crystal	symmetry	system	method	volume [Å³/atom]	observed
Li3As	P6_3/mmc, hexagonal	-	PBEsol+D3	15.2	volume 16.27 Å³/atom (diffraction)
B5P3Sb2	R3m, rhombohedral	-	DFT-LDA	13.8	-
ScZrTaO6	P42nm	+1.2% biaxial strain in the (001) plane	r2SCAN+rVV10	12.3	-
BaCaZn2Pb2	P-3m1, trigonal	-	HSEsol	27.7	-
CrB-type VB	-	biaxial ε∥ = -1.2%, (100) plane	r²SCAN	8.8	unstrained VB (Cmcm): volume 9.16 Å³/atom (295 K, diffraction)
Heusler Co2MnSb	Fm-3m, cubic	-	HSE	13.4	-
Mg3Zn2Se5	R-3m, rhombohedral	-	GGA-PBEsol	19.5	-
PtBiS	P2_13, cubic	-	GGA-PBEsol	20.7	-
Ti2Ni3	C2/m, monoclinic	-	MACE-MPA-0 (machine-learned potential)	12.8	-
Ba2SrTeS2	Cm, monoclinic	-	PET-OMat-S (machine-learned potential)	35.1	-
Cd4SSe3	R3m, rhombohedral	biaxial ε∥ = +1%, (0001) plane	PET-OMat-S (machine-learned potential)	29.3	-
Rb2KZrOF5	I4mm	-	r²SCAN	19.2	-